Calculated properties

Crystal; Symmetry; Case; observed; Method; Remark; Result
IrPt; R-3m; -; -; DFT-PBEsol; -; lowest ω_opt(Γ) (< 0 if imaginary) 111.8 cm⁻¹
CoMnPdPt; No. 47; -; -; MACE-MPA-0 (machine-learned potential); -; V/N 14.1 Å³ per atom
ordered Mg0.5Zn0.5O; No. 216; -; -; MACE-MPA-0 (machine-learned potential); -; heat of formation -2.16 eV/atom
AlO3Y; No. 155; at 2 GPa; AlO3Y (P63/mmc) at ambient pressure: volume = 12.34 Å³/atom (diffraction); DFT-PBE; -; V/N 11.5 Å³ per atom
fluorite-type O2Sn; No. 225; on the lattice of ZrO2; O2Sn (P42/mnm): band gap = 3.5 eV (n-type electrode); HSEsol; -; computed direct band gap 3.027 eV
PtCu; P63/mmc; -; -; DFT-PBE; -; "electronic DOS in a window of about ±0.2 eV centered on the Fermi energy 0.413 states/eV per atom; Fermi velocity averaged over the Fermi surface 7.391 10⁵ m/s"
B1 PbS; -; -; a = 5.931 Å, density = 7500 kg/m³ (cubic, 299 K); DFT-r2SCAN; -; "lattice parameter along the a axis 5.975 Å; volumetric mass density 7.452 g/cm^3; mean NN distance 2.987 Å; shortest Pb–neighbor distance in the first coordination shell 2.987 Å; maximum distance from Pb to its first-shell neighbors 2.987 Å"
LaNbO8Si2; No. 119; +2.4% biaxial strain in the (100) plane, other dimensions held; -; DFT-PBEsol; -; "mean NN distance 1.761 Å; shortest Si–neighbor distance in the first coordination shell 1.654 Å; maximum distance from Si to its first-shell neighbors 1.682 Å"
δ-NTa; No. 225; -; NTa (P6/mmm): volume = 11.31 Å³/atom (diffraction); DFT-PBE; -; V/N 10.8 Å³ per atom
FeGe4Mg7O16; No. 2; -; -; PBE+U; -; total magnetic moment per atom 0.14 μ_B/atom
rock salt PSc; -; at 16 GPa; PSc (NaCl type, Fm-3m) at ambient pressure: a = 5.312 Å, density = 3.365 g/cm³ (powder, x-ray density); DFT-PBEsol; -; "lattice parameter along the a axis 5.042 Å; volumetric mass density 3.934 g/cm^3; mean NN distance 2.521 Å; shortest P–neighbor distance in the first coordination shell 2.521 Å; maximum distance from P to its first-shell neighbors 2.521 Å; relative volume change -11.45 %"
SiPSe3; P21/c; -; -; PET-OMAD-S (machine-learned potential); -; heat of formation -0.03 eV/atom
zinc blende Si0.5Ge0.5; -; -; -; PET-MAD-S 1.6 (machine-learned potential); -; bulk elastic modulus 78 GPa
AgCuSi4Zr2; No. 115; +1% uniaxial strain along [110]; -; DFT-PBEsol; -; average transverse strain -0.245 %
ZrTiCl6; P-31m; -; -; DFT-r2SCAN; -; computed VBM–CBM gap 0.00 eV
CaO3Zr; No. 148; -; -; MACE-MPA-0+D3(BJ) (machine-learned potential); -; Debye temperature ΘD from the average sound velocity 486.7 K
CoGe4Ni2Ru; No. 6; +2.4% uniaxial strain along [010]; -; DFT-PBE; -; electronic DOS in a window of about ±0.2 eV centered on the Fermi energy 0.373 states/eV per atom
Cr2N; P-31m; on the lattice of Ta2N; -; DFT-r2SCAN; -; "electronic DOS in a window of about ±0.2 eV centered on the Fermi energy 0.967 states/eV per atom; spin polarization near the Fermi level 43.84 %; maximum local spin moment 2.075 Bohr magnetons"
vysotskite (PdS); -; -; volume = 17.07 Å³/atom (diffraction); RPBE; -; V/N 18.3 Å³ per atom
PdSe4Zr; No. 10; +2.4% uniaxial strain along [001]; -; r2SCAN+rVV10; -; computed VBM–CBM gap 0.00 eV
N3NbTa5; No. 8; -; -; MACE-MPA-0 (machine-learned potential); -; V/N 13.6 Å³ per atom
Mg3Na2P2S; No. 123; -; -; WC; -; V/N 18.9 Å³ per atom
HgPbSTe; No. 160; -; -; PET-OMAD-S (machine-learned potential); -; heat of formation -0.22 eV/atom
CdSnTe2; No. 65; +3% shear strain between [010] and [001]; -; DFT (LDA); doubtful; electronic DOS in a window of about ±0.4 eV centered on the Fermi energy 0.214 states/eV per atom